{"formula": "AgAsClIn", "sg": "P3m1", "xc": "r2SCAN+rVV10", "calculated smallest direct gap [eV]": 0.726}
{"formula": "4H-C", "expt.": "C (Fd-3m): smallest direct gap 7.3 eV (ultraviolet reflectance with Kramers-Kronig analysis)", "xc": "GW (G0W0 from PBEsol)", "calculated smallest direct gap [eV]": 7.013}
{"formula": "HgSe6Zn5", "sg": "Pm", "case": "+1% equibiaxial strain in (001)", "xc": "HSE06@PBE", "calculated smallest direct gap [eV]": 1.585}
{"formula": "ordered Ga0.5Al0.5As0.5P0.5", "sg": "Pm", "case": "uniaxially strained by -3% along [010]", "xc": "optB88-vdW", "calculated smallest direct gap [eV]": 1.323}
{"formula": "cubic KO3Ta", "expt.": "smallest direct gap 4.15 eV (295 K, spectroscopic ellipsometry)", "xc": "HSE06@PBE", "calculated smallest direct gap [eV]": 4.518}
{"formula": "ordered Cd0.5Hg0.5Te", "sg": "P-4m2", "case": "uniaxially strained by +2% along [100]", "xc": "GGA-PBEsol", "remark": "doubtful: the gap is so narrow that the bands may be crossed or inverted", "calculated smallest direct gap [eV]": 0.031}
{"formula": "CGe5Si6", "sg": "Cm", "case": "shear strain of +5.4% between the [001] and [010] directions", "xc": "LDA", "remark": "doubtful: the gap is so narrow that the bands may be crossed or inverted", "calculated smallest direct gap [eV]": 0.257}
{"formula": "Cd4SSeTe2", "sg": "Pm", "case": "+1% uniaxial strain along [010], other dimensions held", "xc": "GGA-PBE", "remark": "doubtful: the gap is so narrow that the bands may be crossed or inverted", "calculated smallest direct gap [eV]": 0.117}
{"formula": "cubic O3SrTi", "sg": "Pm-3m", "case": "uniaxially strained by +1% along [001]", "expt.": "unstrained O3SrTi (cubic perovskite, Pm-3m): smallest direct gap 3.77 eV (single crystal, 300 K, spectroscopic ellipsometry)", "xc": "r2SCAN+D3(BJ)", "calculated smallest direct gap [eV]": 2.625}
{"formula": "CdPbSe2", "sg": "Cm", "xc": "HSE06@PBE", "calculated smallest direct gap [eV]": 1.424}
{"formula": "ordered Cd0.5Zn0.5S0.5Se0.5", "sg": "Pmm2", "case": "+2.25% equibiaxial strain in (100)", "expt.": "Cd0.5Zn0.5S0.5Se0.5 (wurtzite, P63mc): band gap 2.43 eV (film, 300 K, optical transmission)", "xc": "PBE+D3", "calculated smallest direct gap [eV]": 0.754}
{"formula": "GeIn2Na2S6", "sg": "Cc", "case": "uniaxially strained by +0.75% along [100]", "expt.": "unstrained GeIn2Na2S6 (Cc): band gap 3.17 eV (powder, 298 K, UV-vis diffuse reflectance)", "xc": "HSE06@PBE", "calculated smallest direct gap [eV]": 3.230}